Simulation summary

LuO6RaSrTa [No. 146] by r²SCAN -> total magnetic moment per atom 0.0 μB per atom
Cs3Sb7 [No. 148] by HSE -> computed E_gap 1.4 eV
Ba6Ni2O9 [No. 148] by r2SCAN+U -> V/N 18 Å3/atom
RbAgF2 [Pa-3] by r²SCAN -> V/N 20 Å3/atom
B1 zinc selenide by r²SCAN -> formation energy -0.5 eV atom⁻¹ [experimental value: ZnSe (F-43m): formation enthalpy = -38 kcal/mol (298 K)]
Ba2FeRuO6 [Fm-3m] by r2SCAN+U -> formation energy -2.3 eV atom⁻¹
CuLuSe3Sr [No. 63] by HSE -> computed Eg^dir 2.16 eV
Ir4KP2Zn2 [No. 123] by r²SCAN -> V/N 17 Å3/atom
Br4CrNi [No. 7] by r2SCAN+U+rVV10 -> V/N 25 Å3/atom
AgCuF8 [No. 12] by GGA-PBE -> total magnetic moment per atom 0.0 μB per atom
cerium oxychloride [No. 129] by GGA-PBEsol -> energy to promote an f electron to empty band states (Hubbard-I limit) 3.7 eV
AgRb5Se3 [No. 36] by r²SCAN -> mass density 3.28 g cm⁻³, ΔE vs. competing phases 34 meV/atom, E_coh 2.67 eV atom⁻¹
H8Na6V [No. 225] by r²SCAN -> V/N 14 Å3/atom
BaC2Ni [No. 38] by r2SCAN+rVV10 -> total magnetic moment per atom 0.0 μB per atom
CsSrRu4As4 [P4/mmm] by r2SCAN+rVV10 -> mass density 7.07 g cm⁻³, E_coh 4.80 eV atom⁻¹, density of states at the Fermi energy 0.378 per eV per atom
NiAs-type chromium(II) selenide by r²SCAN -> maximum local moment m_max 3.71 μ_B, saturation magnetization 1.21 T, absolute DOS spin polarization at EF 100 %, energy change from FM to the most stable non-FM ordering 25 meV per magnetic atom [experimental value: ordered moment = 2.9 μB (powder, for Cr, in the basal plane, neutron diffraction)]
PRhY [No. 194] by r²SCAN -> V/N 19 Å3/atom
Ruddlesden-Popper O4Sr2Zr [No. 139] by r²SCAN (remark: the crystal is unstable) -> energy released on reaction with ice 1.02 eV per molecule
EuO3Ta [No. 221] by r²SCAN -> formation energy -3.1 eV atom⁻¹
Cr3NPt [No. 115], double counting: fixed, kelvin: 600 by PBEsol+DMFT at 600 K with a fixed double counting -> percentage of magnetic-ion-derived states at the poorer edge of the DMFT gap Eg, reported as 0 if Eg is zero or set by a wide band 0.0 %
As2NaNiRb [No. 63] by r²SCAN -> V/N 24 Å3/atom
Pd3Zr [No. 166] by the RPA on formation and cohesion (on PBEsol's orbitals) (remark: from hcp Zr) -> RPA-calculated E_form -0.87 eV atom⁻¹ [experimental value: Pd3Zr (P63/mmc): formation enthalpy = -337.6 kJ/mol, or -0.8747 eV/atom (powder, direct synthesis calorimetry)]
Na3PaF8 [I4/mmm] by r²SCAN -> V/N 13 Å3/atom [experimental value: volume = 13.79 Å³/atom (diffraction)]
PrBi2O4Cl [P4/mmm] by r2SCAN+rVV10 -> mass density 7.86 g cm⁻³, ΔE vs. competing phases -58 meV/atom